Computed values

Calculations on Zr2GaSb3 [P-4m2] ([100]–[001] shear strain: +3.6%) with PBEsol yield a lowest zone-centre optic mode frequency (negative when imaginary) of 85.20 1/cm. Calculations on aluminum nitride [P4_2/mnm] with SCAN+rVV10 yield a formation enthalpy of -1.71 eV per atom. When AlN (P63mc) is measured, the formation enthalpy is -76.5 kcal/mol, or -1.66 eV/atom (298 K). Calculations on In2AlAsSb2 [I-4m2] (biaxial ε∥ = +1.5%, (001) plane) with PET-OMat-S (machine-learned potential) yield a mean atomic volume of 32.5 A^3/atom. With PBEsol, we obtain for hcp metallic lead (relaxed from hcp) a mean atomic volume of 29.7 A^3/atom. As measured, it has a volume of 29.31 Å³/atom (diffraction). Calculations on SnSi2 [P3m1] (biaxial ε∥ = +3.6%, (0001) plane) with r²SCAN0 (remark: doubtful) yield a calculated band-gap energy of 0.94 eV. Calculations on NbCuNi6 [Cmmm] with AM05 yield a mean atomic volume of 11.3 A^3/atom. Calculations on Ta4TiW5 [P4/mmm] with r²SCAN+SOC yield a mean density of states in a window of roughly ±0.2 eV centred on EF of 0.924 states/eV per atom. With M05, we obtain for Ba2ZrPtO6 [Fm-3m] a calculated minimum direct energy gap of 4.715 eV. Calculations on Sr2CaMg6N6 [P-31m] with WC yield a mean atomic volume of 14.1 A^3/atom. With SevenNet-l3i5 (machine-learned potential), we obtain for Au2CdSnSe4 [I-42m] a mean atomic volume of 29.2 A^3/atom. With PBEsol, we obtain for ScIn2GaN4 [C2/m] (biaxial ε∥ = +3%, (010) plane) a calculated minimum direct energy gap of 0.769 eV. With PBEsol, we obtain for LaPtCu4 [F-43m] a lowest zone-centre optic mode frequency (negative when imaginary) of 74.10 1/cm, an electron-phonon coupling parameter of 0.410 and an electron mean free path at 300 K of 5.174 nm. With SevenNet-0 (machine-learned potential), we obtain for Ni3In2Te2 [R-3m] a bulk elastic modulus of 54 GPa. With vdW-DF-cx, we obtain for Cd6PbTe7 [R3m] a conduction-band effective mass of 0.13 m₀. Calculations on Sc3Ru2Au [P4/mmm] with r2SCAN yield a formation enthalpy of -0.77 eV per atom. With HISS, we obtain for Nb3Se2Te4 [P3m1] (at 2 GPa) a calculated band-gap energy of 0.00 eV. Calculations on CdGa4P4S [R3m] with LDA yield a hole conductivity effective mass (directional harmonic mean) of 0.199 m₀. With PBEsol, we obtain for IrCoSi2 [Pmn2_1] a Debye characteristic temperature from elastic data of 456.9 K. With PBEsol0, we obtain for Cs2AcLaTeS3 [Pm] (fixed Cs2AcLaSeS3 cell) a calculated band-gap energy of 3.22 eV. With r2SCAN, we obtain for Pb2Sb2O4BrCl [Amm2] a static k value of 27.4. With r²SCAN+D4, we obtain for CaGa2SiN4 [I-42m] a mean electronic dielectric constant ε∞ of 5.341, a zero-frequency electronic refractive index (directional average) of 2.311 and a birefringence n∥ − n⊥ relative to the optic axis of -0.053. With HSE06, we obtain for iron monoboride [Cmcm] ([100]–[001] shear strain: +4.5%) (remark: doubtful: the cells may be in different spin or electronic states, so their differences needn't come from the stated change) a net spin moment of 1.40 μB per atom. Measurements on unstrained FeB (beta-FeB type, Pnma) find a saturation moment per atom of 0.55 μB (4 K, magnetometry). Calculations on Ba2ScO3 [Immm] with r2SCAN yield a lattice constant a of 3.849 Å, a b-axis length of 4.184 Å, a unit-cell parameter c of 13.75 Å, a ρ_calc of 5.513 g/cm3, a mean NN distance of 2.299 Å and a shortest center-to-vertex distance in the Ba coordination polyhedron of 2.712 Å. With PBEsol, we obtain for ScInAl2N4 [Cm] (remark: without LO-TO splitting) a highest optical phonon frequency at Γ of 691 1/cm. Calculations on Ca3MgC4N8 [R-3m] with PBEsol yield a bulk elastic modulus of 80 GPa. Calculations on Hf2Ge2SeS [P4mm] with N12 yield a mean atomic volume of 17.2 A^3/atom. With r2SCAN, we obtain for MgZn2In2O6 [R3m] a formation enthalpy of -1.88 eV per atom. With TPSSh, we obtain for Ag2NaInBr4 [P2/m] a calculated minimum direct energy gap of 2.772 eV. With PBEsol, we obtain for trirutile magnesium tantalate (-0.8% uniaxial deformation along [110]) a lowest zone-centre optic mode frequency (negative when imaginary) of 25.25 1/cm. Calculations on LaLu3S8 [P1] with r2SCAN yield a calculated minimum direct energy gap of 2.367 eV. With r²SCAN+D3(BJ), we obtain for Mg2CdHgS2Se2 [Pmm2] (biaxial ε∥ = +3%, (010) plane) a strain energy per atom of 12.18 meV atom⁻¹ and an average of the two in-plane principal stresses (tension taken as positive) of 2.578 GPa. Calculations on SrAl [R-3m] with MACE-MPA-0 (machine-learned potential) yield a mean atomic volume of 36.7 A^3/atom.